crystal, space group, case, method, volume [Å³ per atom], experimental value
Ge2Sn, "Imm2, orthorhombic", -, GFN1-xTB (tight binding), 26.7, -
BInP2, "R3m, rhombohedral", -, PBEsol, 17.9, -
ordered BeI1.25Br0.75, "P1, triclinic", biaxially strained by -0.5% in the (001) plane, PET-MAD-S 1.6+D3(BJ) (machine-learned potential), 31.4, -
NbO7Y3, "Cmmm, orthorhombic", external pressure of 5 GPa, PBE, 13.2, -
CoIrRuTa, "Pmmm, orthorhombic", -, PBE, 14.0, -
Au2InPbSn2, "R3m, rhombohedral", -, MACE-MPA-0 (machine-learned potential), 26.6, -
HfMoO5, "I4mm, tetragonal", -, MACE-MPA-0 (machine-learned potential), 19.5, -
Co3Rh, "P-6m2, hexagonal", -, PET-OMat-S (machine-learned potential), 11.8, -
CdNiPb8, "C222, orthorhombic", -, PBEsol, 27.7, -
LaLuO3 (lanthanum lutetium oxide), "P3m1, trigonal", uniaxial strain ε = -0.75% along [11-20], PBEsol, 14.1, -
C2SiZr, "P3m1, trigonal", -, PET-OMAD-S (machine-learned potential), 13.2, -
GeSb2Te4 (GST124), "I-4m2, tetragonal", external pressure of 3 GPa, PBE, 30.5, -
In4N8Sc3Y, "P3m1, trigonal", -, PBEsol, 15.2, -
Sr2TiMoO6, I4/m, -, PBE, 12.5, -
Y2CrCoO6, P-6m2, -, PBEsol, 12.0, -
zincblende zinc telluride, -, biaxially strained by +1.6% in the (001) plane, PET-OMat-S (machine-learned potential), 29.9, unstrained ZnTe (F-43m): volume = 28.08 Å³/atom (diffraction)